Task: estimate the DFT (PBEsol) result for PbIr3 in Pm-3m.
Answer: DOS near EF (about ±0.2 eV) 1.315 states/eV per atom

Task: estimate the r2SCAN+rVV10 result for Co3La2 in Cmce (+2.4% uniaxial strain along [001], other dimensions held).
Answer: DOS near EF (about ±0.2 eV) 0.896 states/eV per atom, spin polarisation in the vicinity of the Fermi level -27.65 % and largest single-site spin moment (m_max) 1.351 μ_B
In experiments on unstrained Co3La2 (Cmce), the ordered moment is 0.35 μB (powder, for Co, neutron diffraction).

Task: estimate the WC result for SrPbRu2O6 in I-42m (-2% biaxial strain in the (110) plane).
Answer: DOS near EF (about ±0.2 eV) 0.661 states/eV per atom, spin polarisation in the vicinity of the Fermi level -18.23 % and largest single-site spin moment (m_max) 0.722 μ_B

Task: estimate the PW91 result for FePd in Pm-3m (on the lattice of CoFe).
Answer: DOS near EF (about ±0.2 eV) 1.284 states/eV per atom, average vF 3.283 10⁵ m/s, spin polarisation in the vicinity of the Fermi level -72.16 % and largest single-site spin moment (m_max) 2.686 μ_B
In experiments on unstrained FePd (P4/mmm), the ordered moment is 3.01 μB (for Fe, extrapolated from room temperature to 0 K, by neutron diffraction).